According to r²SCAN, the (101) surface of Cu2SnTeSe2 (space group Imm2) (remark: on the Cu2Sn side of (101), C next to Cu, O to Sn) has an energy barrier for dissociating gaseous CO2 on the surface (r²SCAN) of 2.234 eV, an energy of dissociatively adsorbed CO2 with adjacent fragments, using the r²SCAN functional of 2.11 eV and a transition-state (TS) energy for CO2 splitting at the r2SCAN level of 2.23 eV.
When CaGeO3 (Pnma) is measured, the volume is 10.32 Å³/atom (diffraction). At the r²SCAN level, CaGeO3 perovskite (space group Pnma, #62) shows a mean atomic volume of 10.4 Å³ per atom.
According to r2SCAN+rVV10, the (0 0 1) surface plane of beta-GaO(OH) has a surface formation energy of 1.10 J m⁻².
According to r²SCAN, Y2MgGe2(1 0 0) surface (space group P4/mbm, #127) has a surface formation energy of 1.26 J m⁻².
According to r2SCAN0, Ag8Bi7TiF32 (space group I4/mmm, #139) (remark: the magnetic order is undecided) has a magnetization M of 0.02 μB/atom.
At the r²SCAN level, ordered Hf0.75Zr0.25O2(1 0 0) surface (space group P-4m2, #115) shows a surface formation energy of 1.14 J m⁻².
At the r2SCAN+U level, Gd2Mo4O15 (space group P-1) (remark: the magnetic order is undecided) shows a largest local moment of 6.88 μ_B, a Js of 0.00 T and an energy by which FM order is favored over the best competing order of 0.0 meV per magnetic atom.
At the r²SCAN level, the (132) surface of MnCo5Al6 (space group Cmmm) shows a surface formation energy of 2.09 J m⁻².